Calculated properties

OSeSrZn(10-10) slab (P6_3mc, #186), atoms: as cut, against: water; r2SCAN+rVV10; ionization energy (IE) calculated with a semilocal XC functional: 5.05 eV; electron affinity χ from a semilocal functional: 2.40 eV
infinite-layer CaCuO2; r²SCAN; modulus of elasticity in shear: 75 GPa; Young modulus: 190 GPa
NiRb2Se4Ta (C2/c, #15); r2SCAN+rVV10; volume per atom: 30.0 Å^3/atom
LaRh3(0001) slab (P6_3/mmc, #194); r²SCAN; surface energy γ: 1.50 J m-2
BiS2 (C2/m); HSE06; theoretical direct band gap: 1.92 eV
Cd4HgTe5 (R3m, #160), Pd at an interstitial site; r2SCAN+rVV10; single-atom palladium binding energy in the host: -0.60 eV; partial atomic volume of a single added Pd atom: -0.3 Å^3; change in total magnetic moment of the cell on adding one Pd atom: 0.00 μB
DyPdTl (P-62m), compare: elements; PBEsol (remark: 4f levels left out); PBEsol equilibrium volume: 21.38 Å^3/atom; energy of formation ΔE_f (GGA-PBEsol): -0.707 eV/atom; vs measured: volume = 21.39 Å³/atom (diffraction)
Sr16Ru15O48 (P-1); r²SCAN; formation energy from the elements: -2.05 eV/atom
Ag2Al7Ca3 (R-3m, #166); r²SCAN; net magnetic moment μ: 0.00 μ_B/atom
MnH2P2O7 (C2/c); r2SCAN+U; bulk modulus B: 63 GPa
Pd5Se2Sn (I4/mmm, #139); r2SCAN+rVV10; bulk modulus B: 62 GPa
Be2CuGaS4 (I-42m, #121), P-for-S substitution; the study of a defect (r2SCAN, against HSE06's band edges); energy of formation of the defect with the Fermi energy at the gap centre, in the growth limit that favours it: 0.80 eV